{"compound": "Nb-Co compound Nb₂Co₇", "space_group": "C2/m", "system": "biaxial ε∥ = -0.8%, (100) plane", "method": "MACE-MPA-0 (machine-learned potential)", "atomic volume [Å^3/atom]": 12}
{"compound": "silver aluminium sulfide", "space_group": "Pna2₁", "system": "under uniaxial strain of -1.5% in the [001] direction", "method": "PET-OMAD-S+D3(BJ) (machine-learned potential)", "atomic volume [Å^3/atom]": 20, "experiment": "unstrained AgAlS2 (P3m1): volume 18.14 Å³/atom (diffraction)"}
{"compound": "Cd₂SnPbP₃Sb", "space_group": "P1", "method": "MACE-MPA-0 (machine-learned potential)", "atomic volume [Å^3/atom]": 29}
{"compound": "rubidium sodium iridium fluoride (RbNaIrF₆)", "space_group": "P312", "method": "vdW-DF2", "atomic volume [Å^3/atom]": 19}
{"compound": "Ba2CuB2O6", "space_group": "R-3m", "method": "SOGGA", "atomic volume [Å^3/atom]": 12, "experiment": "Ba2CuB2O6 (Pnma): volume 14.30 Å³/atom (diffraction)"}
{"compound": "Sc8AsP5S2", "space_group": "Immm", "method": "GGA-PBEsol", "atomic volume [Å^3/atom]": 18}
{"compound": "terbium oxytelluride", "space_group": "I4/mmm", "method": "r²SCAN", "atomic volume [Å^3/atom]": 19, "experiment": "volume 19.32 Å³/atom (diffraction)"}
{"compound": "CsBe2I5", "space_group": "C2", "method": "HSE06", "atomic volume [Å^3/atom]": 40}
{"compound": "lead lutetium oxide (Pb₂Lu₂O₅)", "space_group": "P4/mmm", "method": "HISS+SOC", "atomic volume [Å^3/atom]": 16}
{"compound": "cobalt tungsten phosphide (CoWP₂)", "space_group": "P6₃/mmc", "method": "SOGGA11", "atomic volume [Å^3/atom]": 14}
{"compound": "Bi2SbS4", "space_group": "Imma", "system": "-1% uniaxial strain along [100]", "method": "PET-OMat-S (machine-learned potential)", "atomic volume [Å^3/atom]": 27}
{"compound": "indium gallium aluminum nitride (In₂GaAlN₄)", "space_group": "Imm2", "system": "biaxial ε∥ = +1%, (001) plane", "method": "SevenNet-l3i5 (machine-learned potential)", "atomic volume [Å^3/atom]": 14}
{"compound": "X2-scandium oxyorthosilicate", "method": "rigid-ion Morse (force field)", "atomic volume [Å^3/atom]": 12}
{"compound": "ordered In₀.₃₇₅Ga₀.₆₂₅As", "space_group": "R3m", "system": "R3m-type order, 38% pairs of dissimilar atoms", "method": "GGA-PBEsol", "atomic volume [Å^3/atom]": 25}
{"compound": "tantalum cobalt selenide (TaCoSe₂)", "space_group": "P2₁/c", "system": "at 6 GPa", "method": "r2SCAN+D3(BJ)", "atomic volume [Å^3/atom]": 17}
{"compound": "Fe2CoNi2Ir7", "space_group": "Cmm2", "method": "GGA-PBEsol", "atomic volume [Å^3/atom]": 13}